C10H4Cl5NO2S (P-1): theory against experiment

Volume: calculated: BEEF-vdW 16.78 Å³/atom; HSE06+D3(BJ) 15.27 Å³/atom; rVV10 14.79 Å³/atom; r²SCAN+D3(BJ) 15.02 Å³/atom; r²SCAN+rVV10 14.76 Å³/atom; rev-vdW-DF2 14.93 Å³/atom | expt.: 15.86 Å³/atom (294 K, diffraction)